Task: estimate the PBE+rVV10L result for Ta2Ti2PN3 in I4/mmm.
Answer: computed energy band gap 0.00 eV

Q: What does DFT-PBE give for ordered In0.25Al0.75N in P3m1?
A: The computed energy band gap is 1.43 eV.

Q: What does PBE0@PBE give for a (11-20) slab of ordered AlP0.5As0.5 in R3m (slab thickness = 5.9 Å)?
A: The computed energy band gap is 1.60 eV.

Q: What does DFT-r2SCAN give for a (001) film of YNi (about 11 Å thick, with Cr for the outermost Ni)?
A: The computed energy band gap is 0.00 eV.

Q: What does HSE06@PBE give for a film, in (010) orientation, of ordered In0.5Ga0.5N (≈12-Å-thick layer, indices in the ordered crystal's lattice basis)?
A: The computed energy band gap is 1.43 eV.

Task: estimate the PBEsol+D3(BJ) result for Al2BN3 in Cmc21.
Answer: computed energy band gap 4.53 eV

Q: What does DFT-PBE give for a (001) slab of α-Ga (slab thickness = 13.4 Å)?
A: The computed energy band gap is 0.00 eV.
In the lab, bulk Ga (Cmce) shows a band gap of 0 eV (a metal, no gap).

Task: estimate the HSE03 result for a (11-20) slab of ordered In0.8Al0.2P0.6As0.4 in R3m (slab thickness = 4.2 Å).
Answer: computed energy band gap 2.25 eV

Q: What does LAK give for GaK3Cl6 in Fm-3m?
A: The computed energy band gap is 4.46 eV.

Task: estimate the rev-vdW-DF2 result for a sheet of Ga2TeSe in P63mc (3 layers).
Answer: computed energy band gap 0.53 eV
Measurements on GaTe0.5Se0.5 (alloy, monoclinic, C2/m) find a band gap of 1.8 eV (nanostructure, photoluminescence).

Task: estimate the PBE+D3(BJ) result for a 2D sheet of beta-GaTe (thickness of 2 layers).
Answer: computed energy band gap 0.83 eV
As measured, GaTe (P63/mmc) has a smallest direct gap of 1.45 eV (film, optical transmission).

Q: What does r2SCAN+rVV10 give for the (10-10) surface of wurtzite AlP in P63mc (13.4 Å film)?
A: The computed energy band gap is 2.05 eV.
Experiment gives bulk AlP (F-43m) a band gap of 2.45 eV (300 K).

Q: What does optB88-vdW give for a 2D sheet of ordered Hf0.25Zr0.5Ti0.25Se2 in P2/m (thickness of 2 layers) (remark: doubtful: the gap is so narrow that the bands may be crossed or inverted)?
A: The computed energy band gap is 0.13 eV.

Q: What does HSE06@PBE give for a 2D sheet of Sn2ZrS6 in C2/m (thickness of 2 layers)?
A: The computed energy band gap is 1.85 eV.

Task: estimate the DFT-PBE result for a (001) slab of BiBa2Sb2 in Immm (slab thickness = 5.0 Å).
Answer: computed energy band gap 0.00 eV

Q: What does DFT-HSE06 give for a 2D sheet of ordered Mo0.25W0.75S2?
A: The computed energy band gap is 2.38 eV.

Q: What does WC give for a 2D sheet of Sn3S2Se4?
A: The computed energy band gap is 0.89 eV.

Q: What does DFT (LDA) give for a 2D sheet of ordered InSe0.5S0.5 in P63mc (thickness of 3 layers)?
A: The computed energy band gap is 0.72 eV.

Task: estimate the HSE06@PBE result for a (100) slab of ordered Ge0.5Sn0.5O2 in Cmmm (slab thickness = 13.1 Å).
Answer: computed energy band gap 2.11 eV

Q: What does DFT (LDA) give for a (11-20) slab of VTl2CS in P-6m2 (slab thickness = 5.1 Å)?
A: The computed energy band gap is 0.00 eV.

Task: estimate the rev-vdW-DF2 result for the (100) surface of CaYAgGe in C2/m (11.0 Å film).
Answer: computed energy band gap 0.00 eV

Task: estimate the DFT-PBEsol result for Ge2SSe in Pmc21.
Answer: computed energy band gap 0.84 eV
In the lab, Ge2SSe (alloy, Pnma) shows a band gap of 1.28 eV (optical absorption).

Q: What does DFT-PBEsol give for a (010) slab of NiPdGeSi in P21/m (slab thickness = 6.9 Å)?
A: The computed energy band gap is 0.00 eV.

Q: What does HSE06@PBE give for wurtzite CdTe in P63mc?
A: The computed energy band gap is 1.62 eV.
When CdTe (P63mc) is measured, the band gap is 1.47 eV (film, UV-Vis absorption).